First-principles data

Ag2In2GaSn3 [C222] (+1% biaxial strain in the (100) plane) was studied in HSE06 (remark: doubtful: it relaxed to a cell whose proportions differ from the given one's by over 8%), where its volume per atom equals 24 Å³ per atom. Within r2SCAN+D3(BJ), orthorhombic IrCrTe [#63] (at 2 GPa) is found to have a volume per atom of 19 Å³ per atom. Within BEEF-vdW, CS2 [R-3c] (at 1 GPa) is found to have a volume per atom of 28 Å³ per atom. tetragonal SnCoLa5 [#123] (-2.4% biaxial strain in the (001) plane) was studied in r2SCAN, where its volume per atom equals 29 Å³ per atom. Within r2SCAN, Ir2PtNi [Cmcm] is found to have a volume per atom of 14 Å³ per atom. Within r2SCAN, D022 Pd3Ta (-0.5% biaxial strain in the (110) plane) is found to have a volume per atom of 15 Å³ per atom. Experiment gives unstrained Pd3Ta (I4/mmm) a volume of 15.01 Å³/atom (diffraction). orthorhombic Rh3Sr4P [#25] was studied in rMS-RPBEl, where its volume per atom equals 28 Å³ per atom. Within BEEF-vdW, Ba2HfTaO6 [P4/mmm] (-2% biaxial strain in the (110) plane) is found to have a volume per atom of 14 Å³ per atom. Within MACE-MPA-0 (machine-learned potential), hexagonal CuCo [#187] (at 2 GPa) is found to have a volume per atom of 11 Å³ per atom. Within r2SCAN, In2HfSiO7 [Cm] (+1.6% uniaxial strain along [001]) is found to have a volume per atom of 14 Å³ per atom. Within PET-MAD-S 1.6 (machine-learned potential), Nb4GaC3 [P63/mmc] (+0.8% biaxial strain in the (0001) plane) is found to have a volume per atom of 13 Å³ per atom. HfZr2Ni4Ge2Si2 [Immm] was studied in SOGGA, where its volume per atom equals 14 Å³ per atom. Within r2SCAN+D3(BJ), AsTe [C2/c] (at 3 GPa) is found to have a volume per atom of 27 Å³ per atom. L12 Pt3V was studied in MEAM (force field), where its volume per atom equals 14 Å³ per atom. Measurements on it find a volume of 14.49 Å³/atom (diffraction). tetragonal GaIr2Fe4Ge [#115] was studied in HSEsol, where its volume per atom equals 13 Å³ per atom. Within CHGNet 0.3.0 (machine-learned potential), wurtzite beryllium selenide [#186] is found to have a volume per atom of 17 Å³ per atom. C5FeO5 [C2/c] (at 0.5 GPa) was studied in r2SCAN+D3(BJ), where its volume per atom equals 14 Å³ per atom. When C5FeO5 (C2/c) at ambient pressure is measured, the volume is 16.01 Å³/atom (diffraction). Within MACE-MPA-0 (machine-learned potential), trigonal ZnCdMg2S4 [#156] (+1.2% biaxial strain in the (0001) plane) is found to have a volume per atom of 24 Å³ per atom. Within MACE-MPA-0 (machine-learned potential), IrO3 [R-3c] (+2% biaxial strain in the (11-20) plane) is found to have a volume per atom of 12 Å³ per atom. Y3C [R-3m] (at 0.5 GPa) was studied in r2SCAN, where its volume per atom equals 26 Å³ per atom. trigonal Pt2TeSe6 [#162] was studied in AM05, where its volume per atom equals 22 Å³ per atom. Within MS0, tetragonal ScRhGeAl4 [#123] is found to have a volume per atom of 17 Å³ per atom. MnMoIr6 [P-6m2] (spins parallel) was studied in rev-vdW-DF2, where its volume per atom equals 14 Å³ per atom. Within PBEsol, tetragonal Ni9MoAs2 [#123] (+1.2% biaxial strain in the (110) plane) is found to have a volume per atom of 11 Å³ per atom.